Computed values

HISS predicts that rhombohedral HfGe₄SiN₈ (R3m) has a computed bandgap energy of 3.39 eV.

PBEsol predicts that monoclinic Ta₂Se₃ (P2₁/m) (-3% (010) biaxial strain) has a computed bandgap energy of 0.00 eV.

HSE06 predicts that monoclinic AlGaIn₂As₃P (Cm) has a computed bandgap energy of 1.26 eV.

HSE06 gives InGa2As3 (C2/m) (on the lattice of InGa2P3) a computed bandgap energy of 0.59 eV.

B3PW91 gives orthorhombic LaTeCl (Pmmn) a computed bandgap energy of 3.09 eV.

GW (G0W0 from r²SCAN) gives monoclinic Au₂GeS₃ (Cc) a computed bandgap energy of 0.88 eV.

HSE06 predicts that ZrCuGe (P63/mmc) has a computed bandgap energy of 0.00 eV.

SOGGA11-X predicts that RbAsH (P-1) has a computed bandgap energy of 2.39 eV.

MN15 gives tetragonal MgAu₂Sr₂O₂Se₂ (I4/mmm) a computed bandgap energy of 2.55 eV.

PBEsol+D3(BJ) predicts that rhombohedral Sn₂In₃GeSb₃ (R3) has a computed bandgap energy of 0.00 eV.

LDA gives Cs4AgI3 (Cmmm) a computed bandgap energy of 2.35 eV.

revM11 gives monoclinic GeSi₅ (P2/m) a computed bandgap energy of 4.74 eV.

B3PW91 predicts that trigonal SnInSrH (P3m1) has a computed bandgap energy of 1.23 eV.

Experiment gives MgSc2Se4 (Fd-3m) an optical gap of 2.3 eV (a weak edge, below a stronger one near 2.8 eV, at 295 K, from a Tauc plot of absorption, on a powder). DD-PBE0 gives rhombohedral MgSc₂Se₄ (R3m) a computed bandgap energy of 1.48 eV.

BEEF-vdW predicts that cubic AcSCl (F4̄3m) (-0.5% (111) biaxial strain) has a computed bandgap energy of 3.83 eV.

HSE06 predicts that Rb2PdH6 (Fm-3m) (+0.8% uniaxial strain along [110]) has a computed bandgap energy of 4.50 eV.

HSE06 gives tetragonal MoTaHf₂C₄ (I4/mmm) a computed bandgap energy of 0.00 eV.

PBEsol predicts that monoclinic TaK₃Se₃S (Cm) has a computed bandgap energy of 2.40 eV.

r²SCANh gives rhombohedral Al₃B₂As₅ (R3m) (+2.4% (101̄0) biaxial strain) a computed bandgap energy of 1.16 eV.

evGW@r²SCAN predicts that MgCu2GeTe3Se (Cm) has a computed bandgap energy of 0.62 eV.

LDA gives tetragonal PdPtAg₂ (P4/mmm) a computed bandgap energy of 0.00 eV.

HISS gives tetragonal AlPt₃ (I4/mcm) a computed bandgap energy of 0.00 eV.

HSE06 gives orthorhombic Pb₃Cd₂S₃Se₂ (Imm2) (using the Cd₂Hg₃S₃Se₂ cell parameters) a computed bandgap energy of 0.96 eV.

r2SCAN predicts that tetragonal calcium squarate (I4₁/amd) has a computed bandgap energy of 4.29 eV.